SevenNet-0 (machine-learned potential) gives hexagonal barium vanadium sulfide in P63/mmc a volume per atom of 22.5 Å³/atom. As measured, it has a volume of 22.06 Å³/atom (diffraction).